Calculated properties

We ran r2SCAN meta-GGA on rhombohedral ordered Sn0.5Si3.5Ge3C in R3m ((0001) in-plane biaxial strain of -0.8%) and found that its cell volume per atom is 19.0 A^3/atom. We ran r2SCAN+SOC on rhombohedral Pb2SiC in R3m and found that its cell volume per atom is 22.0 A^3/atom. When α-MoB2 in P6/mmm (+1% uniaxial strain along [1-100]) is calculated with r2SCAN meta-GGA, the cell volume per atom is 8.8 A^3/atom. In the lab, unstrained MoB2 (P6/mmm) shows a volume of 8.27 Å³/atom (diffraction). We ran rev-vdW-DF2 on tetragonal europium oxybromide in P4/nmm (under uniaxial strain of +2.4% in the [001] direction) and found that its cell volume per atom is 20.6 A^3/atom. In experiments on unstrained EuOBr (P4/nmm), the volume is 20.57 Å³/atom (diffraction). We ran PET-OMAD-S (machine-learned potential) on Au3Cu7 in C2/m and found that its cell volume per atom is 13.1 A^3/atom. When tetragonal ordered Mg0.5Cd0.5Y3Sn2 in P4/mmm is calculated with HSE12, the cell volume per atom is 26.7 A^3/atom. When hexagonal magnesium manganese arsenide (Mg6MnAs2) in P-62m (under uniaxial strain of +1.5% in the [0001] direction) is calculated with DFT (PBEsol), the cell volume per atom is 19.8 A^3/atom. We ran HSE06 hybrid DFT on orthorhombic Au2SiSe3 in Cmc21 (remark: doubtful: it relaxed to a cell whose proportions differ from the given one's by over 8%) and found that its cell volume per atom is 30.4 A^3/atom. When monoclinic barium copper silver oxide (Ba2CuAg3O4) in C2/m ((001) in-plane biaxial strain of +2.4%) is calculated with r2SCAN meta-GGA, the cell volume per atom is 18.5 A^3/atom. When SiGe4 in R-3m (+2% biaxial strain in the (11-20) plane) is calculated with DFT (PBEsol), the cell volume per atom is 22.9 A^3/atom. We ran rVV10 on BiAs7S12 in Pm (-0.8% biaxial strain in the (010) plane) and found that its cell volume per atom is 22.9 A^3/atom. We ran DFT (PBEsol) on tetragonal rubidium indium gold hydride (Rb2InAuH6) in I4/mmm and found that its cell volume per atom is 14.1 A^3/atom. When YFe in P63/mmc is calculated with PET-OMat-S (machine-learned potential), the cell volume per atom is 20.4 A^3/atom. When cubic ordered RbMg0.5Cd0.5F3 in Fm-3m ((001) in-plane biaxial strain of +2%) is calculated with DFT (PBEsol), the cell volume per atom is 15.5 A^3/atom. We ran r2SCAN meta-GGA on WGa2OF5 in I4mm and found that its cell volume per atom is 16.8 A^3/atom. When rhombohedral ordered Ga0.375Al0.625P0.125As0.875 in R3m (pressure: 3 GPa) is calculated with DFT (PBEsol), the cell volume per atom is 21.7 A^3/atom. We ran SevenNet-0 (machine-learned potential) on monoclinic Pb6S2SeTe3 in C2/m and found that its cell volume per atom is 31.7 A^3/atom. When tetragonal Zr-Ti-V-Ag compound Zr6TiV3Ag2 in I4mm is calculated with DFT (PBEsol) (remark: doubtful), the cell volume per atom is 18.6 A^3/atom. When Ga5As4Sb in R-3m is calculated with GFN1-xTB (tight binding), the cell volume per atom is 20.1 A^3/atom. When monoclinic C6N6Se3 in P21 (pressure: 2 GPa) is calculated with rVV10, the cell volume per atom is 14.2 A^3/atom. Experiment gives C6N6Se3 (Pbca) at ambient pressure a volume of 18.94 Å³/atom (200 K, diffraction). We ran TPSS on LaLuAl2O6 in P4/mmm (at 3 GPa) and found that its cell volume per atom is 10.1 A^3/atom. When triclinic Ta-V-Nb compound TaV5Nb in P-1 (pressure: 10 GPa) is calculated with PET-OMat-S (machine-learned potential), the cell volume per atom is 14.2 A^3/atom. We ran r2SCAN+D3(BJ) on monoclinic ordered ZrTaSe3.5Te0.5 in Pm and found that its cell volume per atom is 24.4 A^3/atom. When trigonal chromium vanadium tungsten nitride (Cr2VWN4) in P3m1 is calculated with PET-OMat-S (machine-learned potential), the cell volume per atom is 10.4 A^3/atom. When rhombohedral Ba-Li-Bi compound BaLi4Bi2 in R-3m is calculated with r2SCAN meta-GGA, the cell volume per atom is 26.1 A^3/atom. We ran HSEsol on Pd3Ni3Ag2AuSn6 in R3 and found that its cell volume per atom is 17.4 A^3/atom. We ran rVV10 on rhombohedral tin telluride (Sn3Te4) in R-3m and found that its cell volume per atom is 34.2 A^3/atom. We ran r2SCAN meta-GGA on tetragonal barium ruthenium bismuth phosphide (BaRu2BiP) in I4mm and found that its cell volume per atom is 23.2 A^3/atom. When cubic Hf-Pt-Cu-In compound HfPtCuIn in F-43m is calculated with r2SCAN meta-GGA, the cell volume per atom is 16.9 A^3/atom. When hexagonal Y-Pd-Al compound YPd2Al in P63/mmc ((0001) in-plane biaxial strain of -1%) is calculated with r2SCAN+D3(BJ), the cell volume per atom is 18.2 A^3/atom. When trigonal ordered GaTe0.5Se0.5 in P-3m1 is calculated with DFT-LDA, the cell volume per atom is 26.2 A^3/atom. When chalcopyrite copper gallium telluride is calculated with r2SCAN meta-GGA, the cell volume per atom is 27.3 A^3/atom.